Computed values

DFT (PBE) gives orthorhombic ZnGeN2 a lattice constant a of 5.518 Å, a b lattice parameter of 6.499 Å, a cell length c of 5.254 Å, a crystallographic density D_x of 5.853 g/cc, a mean nearest-neighbour distance of 1.924 Å and a shortest nearest-neighbor distance of 1.881 Å. When ZnGeN2 (Pna21) is measured, a = 5.467, b = 6.446, c = 5.191 Å (powder XRD, on the paper's own axes).